WC (space group P63mc) (+1% biaxial strain in the (0001) plane) was studied in GGA-PBEsol, where its volume equals 13 Å³/atom. When unstrained WC (P-6m2) is measured, the volume is 10.32 Å³/atom (diffraction).

tetragonal YTaO4 (space group P-4m2, no. 115) was studied in GGA-PBE, where its theoretical smallest direct gap equals 2.710 eV. Measurements on YTaO4 (C2/c) find a band gap of 5.0 eV (transmittance).

Within GGA-PBEsol, a sheet of Hf2Ti2S4TeSe3 (uniaxially strained by -1.5% along a shortest lattice vector) is found to have an energy relative to the unstrained cell of 2.007 meV/atom and a uniaxial stress, positive in tension of -1.113 N/m.

YAlO3 (space group R32) was studied in MACE-MPA-0+D3(BJ) (machine-learned potential), where its lowest optical phonon at the zone centre (negative if imaginary) equals 129.3 cm⁻¹.

tetragonal PdSe (space group P42/mmc, no. 131) was studied in DFT-LDA, where its density of states within about 0.2 eV of the Fermi level equals 0.318 states/eV per atom and its mean Fermi velocity equals 2.609 10⁵ m/s.

Mo2S2SeTe (space group P3m1) (-1.2% biaxial strain in the (0001) plane) was studied in PBE+D3(BJ), where its strain normal to the (0001) plane equals 0.459 %.

SrTiO3 (space group P4mm) was studied in GW (G0W0@PBE), where its theoretical smallest direct gap equals 3.737 eV. In the lab, SrTiO3 (perovskite, Pm-3m) shows a smallest direct gap of 3.75 eV (ellipsometry).

HfSiO4 (space group Ima2) was studied in r2SCAN meta-GGA, where its density equals 3.012 g/cm³, its mean distance to the nearest neighbour equals 1.715 Å, its lattice constant a equals 5.539 Å, its lattice constant b equals 10.03 Å, its lattice constant c equals 10.74 Å and its mean distance from the Hf site to its 4 nearest neighbours equals 1.922 Å. In experiments on HfSiO4 (hafnon, I41/amd), the density is 6.97 g/cm³ (calculated from X-ray cell, synthetic).

Within GGA-PBE, hexagonal Pd3Co3GeSi2 (space group P-6, no. 174) (spin-restricted) is found to have a volume of 13 Å³/atom.

Sn2ZrNbO6 (space group R3m) (on the lattice of Sn2ZrTiO6) was studied in r2SCAN meta-GGA, where its density of states within about 0.2 eV of the Fermi level equals 0.506 states/eV per atom.

Within SevenNet-0 (machine-learned potential), tetragonal Sr2SnPbO6 (space group P4/mmm, no. 123) is found to have a formation energy of -1.9 eV/atom.

Within GGA-PBE, tetragonal GeBi2S2Te2 (space group I-4m2, no. 119) (at 2 GPa) is found to have a change in volume of -4.019 %.

Within DFT-LDA, monoclinic SeS2 (space group C2, no. 5) ((010) biaxial strain, ε = +2%) is found to have an energy relative to the unstrained cell of 3.733 meV/atom and a mean in-plane stress, positive in tension of 1.580 GPa.

Within DFT-LDA, rhombohedral MgZnSe2 (space group R-3m, no. 166) (remark: doubtful; without LO-TO splitting) is found to have a highest zone-center phonon of 282 cm-1.

Within HSE06 hybrid DFT, a sheet of ScGe2SbS5 (+2% in-plane biaxial strain) (remark: doubtful) is found to have an ionization potential of 6.8 eV.

Within DFT-LDA, B2 RuZr (space group Pm-3m, no. 221) is found to have a density of states within about 0.2 eV of the Fermi level of 0.302 states/eV per atom and a mean Fermi velocity of 6.406 10⁵ m/s.

Within HSE06@PBE, a sheet of Sb4Se3S3 (remark: doubtful) is found to have an ionization potential of 5.4 eV.

Within r2SCAN meta-GGA, AlHf2TaO8 (space group I-4) is found to have an electron effective mass of 1.34 m_e.

ZnTe (space group F-43m) (+3% biaxial strain in the (001) plane) was studied in LDA (VWN), where its theoretical smallest direct gap equals 0.834 eV. In the lab, unstrained ZnTe (zincblende, F-43m) shows a band gap of 2.28 eV (300 K).

monoclinic TaNbP2O10 (space group Pm, no. 6) was studied in GGA-PBEsol, where its theoretical smallest direct gap equals 1.985 eV.

trigonal WMoS2Te2 (space group P3m1, no. 156) ((0001) biaxial strain, ε = +3%) was studied in PET-OMat-S+D3(BJ) (machine-learned potential), where its lowest optical phonon at the zone centre (negative if imaginary) equals 26.16 cm⁻¹.

trigonal Zn6S3SeTe2 (space group P3m1, no. 156) ((0001) biaxial strain, ε = -1.6%) was studied in MACE-MPA-0+D3(BJ) (machine-learned potential), where its volume equals 22 Å³/atom.

Within DFT-LDA, tetragonal Al4As3PO16 (space group I-4, no. 82) is found to have an electron effective mass of 0.64 m_e.

Within r2SCAN meta-GGA, monoclinic W4MoC5 (space group Cm, no. 8) (uniaxially strained by -3% along [010]) is found to have a volume of 10 Å³/atom.

Within r2SCAN meta-GGA, Ba2SrTi3O9 (space group Amm2) (-2.25% uniaxial strain along [100]) is found to have an energy relative to the unstrained cell of 4.909 meV/atom and a uniaxial stress, positive in tension of -5.448 GPa.

Within r2SCAN meta-GGA, niggliite (PtSn) (remark: without LO-TO splitting) is found to have a highest zone-center phonon of 187 cm-1.

Within SevenNet-0 (machine-learned potential), tetragonal Sr2TiN2Br2 (space group I4/mmm, no. 139) (remark: doubtful: it relaxed to a cell whose proportions differ from the given one's by over 8%; without LO-TO splitting) is found to have a highest zone-center phonon of 420 cm-1.

Within PBE+D3(BJ), TlIn2P3 (space group P3m1) (remark: without LO-TO splitting) is found to have a highest zone-center phonon of 324 cm-1.

orthorhombic Ru3Co2NiAl6 (space group Cmmm, no. 65) (at the lattice parameters of Ru3NiPt2Al6) was studied in GGA-PBEsol, where its theoretical band gap equals 0.0 eV.

Within GGA-PBEsol, orthorhombic KBiTi2O6 (space group Pmm2, no. 25) is found to have a density of 5.816 g/cm³, a mean distance to the nearest neighbour of 1.996 Å, a lattice constant a of 3.832 Å, a lattice constant b of 7.735 Å and a mean distance from the Bi site to its 12 nearest neighbours of 2.771 Å. In experiments on K0.5Bi0.5TiO3 (alloy, tetragonal, P4mm), the density is 5.77 g/cm³ (ceramic, 298 K, X-ray density, powder XRD Rietveld).

Mg2PBr (space group R3m) was studied in GGA-PBEsol, where its theoretical smallest direct gap equals 0.335 eV.

Within DFT-LDA, hexagonal Ni7Al2Ge2 (space group P-6m2, no. 187) ((0001) biaxial strain, ε = -2.25%) is found to have a density of states within about 0.4 eV of the Fermi level of 0.478 states/eV per atom.